DFT results

| Crystal | Symmetry | System | Method | Remark | Result | measured |
|---|---|---|---|---|---|---|
| rhombohedral Bi2Sr3O8 | R-3m | same cell size and shape as Sr3V2O8 | DFT-r2SCAN | - | mean distance to the nearest neighbour 2.022 Å; mean distance from the Bi site to its 4 nearest neighbours 1.931 Å | - |
| rock-salt lead monotelluride | Fm-3m | uniaxial strain ε = +1.2% along [111] | DFT-HSE06 | - | volume 34.7 Å³ per atom | unstrained PbTe (Fm-3m): volume 29.18 Å³/atom (diffraction) |
| Cd4SeTe3 | Pm | - | DFT-PBEsol | - | lowest optical phonon at the zone centre (negative if imaginary) 26.69 cm⁻¹ | - |
| monoclinic InCoSi | P21/m | +3% (010) biaxial strain | HISS | without LO-TO splitting | highest zone-center phonon frequency 425 cm⁻¹ | - |
| Y3N2 | P-3m1 | - | HSEsol+SOC | - | volume 17.9 Å³ per atom | - |
| orthorhombic Rh5Ti | Cmmm | - | WC | - | density of states within about 0.2 eV of the Fermi level 1.093 states/eV per atom | - |
| orthorhombic AlInB2Sb4 | Pmm2 | - | DFT-r2SCAN | - | density 5.464 g/cm³; mean distance to the nearest neighbour 2.454 Å; lattice constant a 4.044 Å; lattice constant b 8.105 Å; lattice constant c 6.031 Å; mean distance from the Sb site to its first shell of neighbours 2.431 Å | - |
| AgInGeO4 | I-4 | - | GW (G0W0 from r2SCAN) | - | theoretical band gap 2.38 eV | - |
| tetragonal cadmium germanium nitride (CdGeN2) | I-42d | +1.6% biaxial strain parallel to (001), zero out-of-plane strain | DFT-PBEsol | - | energy relative to the unstrained cell 6.854 meV/atom; mean in-plane stress, positive in tension 5.314 GPa | - |
| Ta2CO | P3m1 | - | DFT-PBEsol | - | density of states within about 0.2 eV of the Fermi level 0.169 states/eV per atom; mean Fermi velocity 3.355 10⁵ m/s; shear modulus (Hill average) 62.54 GPa; Young's modulus (Hill average) 171.5 GPa; elastic constant C11 269.5 GPa; elastic constant C12 173.2 GPa | - |
| orthorhombic KTlRb2H4 | Cmmm | same cell size and shape as CsRb2KH4 | revPBE0 | - | theoretical smallest direct gap 3.834 eV | - |
| hexagonal Ge2Bi2Te5 | P-3m1 | - | r2SCAN+rVV10 | without LO-TO splitting | highest zone-center phonon frequency 160 cm⁻¹ | - |